How well do first-principles methods describe K2Se3 (Cmc21)?

### Density
| source | value | notes |
|---|---|---|
| LDA | 3.828 g/cm³ | calculated |
| PBEsol | 3.588 g/cm³ | calculated |
| HSEsol | 3.52 g/cm³ | calculated |
| r²SCAN+rVV10 | 3.51 g/cm³ | calculated |
| PBE | 3.272 g/cm³ | calculated |
| r2SCAN | 3.38 g/cm³ | calculated |
| experiment | 3.31 g/cm³ | directly measured, not X-ray density |

### Volume
| source | value | notes |
|---|---|---|
| PBE+D3(BJ) | 29.61 Å³/atom | calculated |
| PBEsol | 29.18 Å³/atom | calculated |
| HSEsol | 29.74 Å³/atom | calculated |
| PBE | 31.94 Å³/atom | calculated |
| r2SCAN | 30.96 Å³/atom | calculated |
| SevenNet-l3i5 (machine-learned potential) | 32.23 Å³/atom | calculated |
| PET-MAD-S 1.6 (machine-learned potential) | 31.11 Å³/atom | calculated |
| SevenNet-0 (machine-learned potential) | 32.37 Å³/atom | calculated |
| LDA | 27.13 Å³/atom | calculated |
| r²SCAN+D3(BJ) | 29.79 Å³/atom | calculated |
| r²SCAN+rVV10 | 29.85 Å³/atom | calculated |
| experiment | 30.89 Å³/atom | diffraction |